[PBE+D3] Eu1 K1 S4 Si1 (P21): length of lattice vector a = 6.478 Å, unit cell dimension b = 6.488 Å, c-axis lattice parameter = 8.579 Å, β = 108.39 deg
[MS2] chalcopyrite zinc tin arsenide (I-42d): length of lattice vector a = 5.854 Å, c-axis lattice parameter = 11.774 Å [expt.: a = 5.851, c = 11.703 Å (experimental value quoted from earlier work)]